Simulation summary

Formula	Symmetry	System	Functional	Remark	Volume per atom [Å3/atom]	lab value
ZrRbKClI3Br2	P1, #1	-	PET-OMat-S (machine-learned potential)	-	41.6	-
CsCl-type MgAu	-	under biaxial strain of +0.75% in the (001) plane	HSE12+SOC	doubtful: the k-mesh, or the interpolation on it, may be too coarse	17.6	unstrained MgAu (Pm-3m): volume 17.31 Å³/atom (diffraction)
InHBrI	R3m, #160	-	HSE06+D3(BJ)	doubtful: it relaxed to a cell whose proportions differ from the given one's by over 8%	22.0	-
In	R-3m	-	SevenNet-l3i5 (machine-learned potential)	-	27.7	In (I4/mmm): volume 25.49 Å³/atom (diffraction)
ZrSi2	Cmcm	at 6 GPa	MS-PBEl	-	16.0	ZrSi2 (Cmcm) at ambient pressure: volume 16.79 Å³/atom (diffraction)
Ba2IrCu intermetallic	R3m, #160	external pressure of 0.5 GPa	DFT (r2SCAN)	-	34.5	-
HgCd2Se2S	Cm, #8	-	DFT (r2SCAN)	-	27.9	-
lithium hexafluoroplumbate	P-31m, #162	-	SevenNet-0 (machine-learned potential)	-	12.1	-
CsRb3S2	P-4m2	-	DFT (PBEsol)	-	39.1	-
RhIrNi2Al4 intermetallic	Pmm2, #25	-	MS2	-	12.6	-
Pt5Pd3 intermetallic	R-3m, #166	-	DFT (PBEsol)	-	14.8	-
Hf2CB	P4/nmm, #129	-	LAK	-	13.4	-
Y3Sc2In2N7 (yttrium scandium indium nitride)	R-3m, #166	-	r2SCAN+D3(BJ)-ATM	-	13.0	-
NbMoSSe3	P3m1	-	HSE06+D3(BJ)	-	19.0	-
Sc2N (scandium nitride)	P6_3mc, #186	-	mBEEF	-	16.3	-
ordered Mg0.5Hg0.5O	R-3m, #166	under uniaxial strain of +1% in the [1-100] direction	DFT (PBEsol)	-	13.4	-